First-principles data

crystal & space group & case & measured & functional & remark & result \\
\hline
Ca16RuSi7O32 & P1 & - & - & r2SCAN meta-GGA & - & volume 12.4 Å³ per atom \\
InAlP2 & I-42d & - & In0.5Al0.5P (zincblende random alloy, F-43m): smallest direct gap 2.6 eV (film, low-temperature optical absorption) & HSE06 hybrid DFT & - & computed least direct gap 2.35 eV; density 3.70 g/cm³; energy above competing phases 2 meV/atom \\
orthorhombic InVO4 & - & - & - & r2SCAN meta-GGA & - & depth of the self-trapped electron's level 1.40 eV; electron self-trapping energy 0.49 eV \\
SiTeS & P21/c & Al on Si's site & - & r2SCAN+rVV10, against HSE06's band edges & - & defect's acceptor level, above the valence-band top 0.84 eV; defect's deepest level, from the nearer band edge 0.84 eV \\
Mo2Si & I4/mcm & - & - & r2SCAN meta-GGA & - & mean energy of a set of vacancies 2.10 eV \\
(311) RhGa15Ge4Sb8Te4 surface & Cm & - & - & r2SCAN+rVV10 & - & surface energy 0.72 J/m² \\
Ca3Pt2In & Fd-3m & - & - & r2SCAN meta-GGA & - & bulk modulus 62 GPa \\
(331) CaZrPd2 surface & Fm-3m & - & - & r2SCAN meta-GGA & - & surface energy 1.04 J/m² \\
(10-14) KPrTe2 surface & R-3m & - & - & r2SCAN+rVV10 & 4f levels left out & ionization energy 4.82 eV \\
RbK2CrO4 & Fmm2 & - & - & r2SCAN+U & - & computed band gap 0.71 eV \\
NaAg4F5 & I4/m & - & - & r2SCAN meta-GGA & - & shear modulus 14 GPa; Young's modulus 40 GPa \\
(112) CeCu2Ge2 surface & I4/mmm & - & - & r2SCAN meta-GGA & - & surface energy 1.29 J/m² \\
KGaTe2 & I-42d & - & - & r2SCAN meta-GGA & - & volume 36.4 Å³ per atom \\
In7AlAs8 & F-43m & As_{In} center & - & r2SCAN+rVV10, against HSE06's band edges & - & defect's donor level, below the conduction-band bottom 0.03 eV; defect's deepest level, from the nearer band edge 0.30 eV \\
Bi2Sn3Se6 & R-3m & - & - & r2SCAN with spin-orbit coupling & - & inversion energy by r2SCAN (negative if inverted) 0.16 eV \\
Cu2PSe3 & Pnnm & - & - & r2SCAN+rVV10 & - & bulk modulus 48 GPa \\